rhombohedral AlLaPAs (space group R3m) was studied in DFT-PBEsol (remark: without LO-TO splitting), where its highest-frequency Γ mode without LO–TO splitting equals 414 cm-1. In the lab, GaP (P63mc) shows a band gap of 2.19 eV (nanostructure, film, 10 K, photoluminescence excitation). wurtzite gallium phosphide (space group P6₃mc) was studied in DFT-PBEsol, where its computed band gap Eg equals 1.3 eV. Al2NP (space group P3m1) (+0.5% biaxial strain in the (0001) plane) was studied in DFT-r2SCAN, where its average volume per atom equals 15 Å^3/atom. NaLiSe (space group P4/nmm) was studied in DFT-PBEsol, where its lowest zone-centre optic mode frequency (negative when imaginary) equals 99.66 cm-1, its relative permittivity εr (electronic contribution, averaged over directions) equals 4.556, its mean coefficient of linear thermal expansion at T = 300 K equals 28.69 ppm/°C, its α⊥c(300 K) equals 33.47 ppm/°C, its linear thermal expansion coefficient parallel to the c axis at 300 K equals 19.13 ppm/°C and its mean Gruneisen parameter ⟨γ⟩ (300 K) equals 1.424. orthorhombic PdNb₂Si₂ (space group Immm) (under uniaxial strain of -0.75% in the [100] direction) was studied in DFT-HSE06, where its computed band gap Eg equals 0.0 eV. tetragonal Cs₂Rb₂OBr₂ (space group I4/mmm) was studied in DFT-PBEsol (remark: without LO-TO splitting), where its highest-frequency Γ mode without LO–TO splitting equals 232 cm-1. Within DFT-r2SCAN, AgHg2GaSe4 (space group I-42m) (remark: without LO-TO splitting) is found to have a highest-frequency Γ mode without LO–TO splitting of 232 cm-1. hexagonal Ba₂Zn₂SiPb (space group P6̄m2) was studied in DFT (LDA), where its E_f equals -0.4 eV atom⁻¹.